Calculated properties

[r2SCAN] B2NP (space group P3m1), +3% uniaxial strain along [0001]: calculated energy gap = 0.57 eV
[PBE] silver iodide (space group Fm-3m): cell volume per atom = 29.9 Å3/atom [experiment: AgI (P6mm): volume 34.45 Å³/atom (diffraction)]
[r2SCAN] Li₆NiB₄O₁₀ (space group P-1): net magnetic moment μ = 0.10 μB/atom
[WC] HfPtS₄, atomically thin sheet: calculated Eg^dir = 1.091 eV
[AM05] wurtzite cadmium telluride (space group P6₃mc): calculated energy gap = 0.78 eV [experiment: CdTe (P63mc): band gap 1.47 eV (film, UV-Vis absorption)]
[PET-OMat-S (machine-learned potential)] BaCo2CO (space group Fmmm) (remark: without LO-TO splitting): ω_max(Γ) = 870 cm⁻¹
[PBEsol] germanium selenide, atomically thin sheet, +2.25% uniaxial strain along a shortest lattice vector (remark: without LO-TO splitting): ω_max(Γ) = 240 cm⁻¹
[PBEsol] Ba2ZrSnO6 (space group P4/mmm), -0.5% biaxial strain in the (001) plane: calculated Eg^dir = 2.583 eV [experiment: unstrained BaZr0.5Sn0.5O3 (alloy, Pm-3m): band gap 4.2 eV (UV-vis diffuse reflectance at room temperature)]
[PET-MAD-S 1.6+D3(BJ) (machine-learned potential)] InB₇N₈ (space group Cm): compression modulus = 73 GPa
[HSE06] CePbAl₂O₆ (space group R32), -3.6% biaxial strain in the (0001) plane (remark: doubtful: the step to a band edge, which was taken from another method's bands, may not hold here): calculated Eg^dir = 1.167 eV
[PBEsol] alpha-zirconium (space group P6₃/mmc), +1% biaxial strain in the (10-10) plane: cell volume per atom = 22.7 Å3/atom [experiment: unstrained Zr (P63/mmc): volume 23.28 Å³/atom (diffraction)]
[PBE] Ga₂InN₃ (space group Immm), on the lattice of Sc2InN3 (remark: without LO-TO splitting): ω_max(Γ) = 467 cm⁻¹
[PBE] HfNi₂Si₂ (space group I4/mmm), -1.6% biaxial strain in the (001) plane: cell volume per atom = 13.4 Å3/atom
[PBE] ZrSi5C6 (space group P3m1) (remark: doubtful): harmonic average of the effective mass of holes over crystal directions = 0.544 m_e
[r2SCAN+SOC] ordered Hf₀.₅Ti₀.₅MoC₂ (space group C2/m), -1% uniaxial strain along [010]: DOS within ~0.2 eV of EF = 0.293 states/eV per atom
[PBE] Ga₂AlAs₃ (space group I-4m2), +2% biaxial strain in the (001) plane: cell volume per atom = 24.2 Å3/atom
[PBEsol] Au₂Ag₂In (space group P3m1): DOS within ~0.2 eV of EF = 0.292 states/eV per atom
[HSE03] HfPtSe₄ (space group P2/m), +1.5% uniaxial strain along [001]: calculated energy gap = 0.40 eV
[PBEsol] thallium hexafluorosilicate (space group Fm-3m), -3% biaxial strain in the (111) plane, other dimensions held (remark: doubtful): total (electronic + ionic) dielectric constant = 10.9
[r2SCAN] B₃AlP₂Sb₂ (space group Amm2), +5.4% shear strain between [100] and [010]: average distance from each atom to its closest neighbor = 2.130 Å, smallest first-neighbour distance of aluminum = 2.302 Å, d_max from Al to its first coordination shell = 2.515 Å
[GW (G0W0 from LDA)] tetragonal perovskite lead titanate: calculated Eg^dir = 4.362 eV
[r2SCAN] CsRbO (space group F-43m), -1.5% biaxial strain in the (001) plane: strain energy = 3.170 meV atom⁻¹, average in-plane stress (σxx + σyy)/2 (tensile > 0) = -1.132 GPa
[PBE] Ga₄Al₃P₇ (space group R3m), R3m order with 14% unlike pairs: cell volume per atom = 20.9 Å3/atom
[PET-OMat-S (machine-learned potential)] TaNiGeSi (space group Pmn2₁): softest optical mode frequency at q = 0 (negative if unstable) = 31.83 cm⁻¹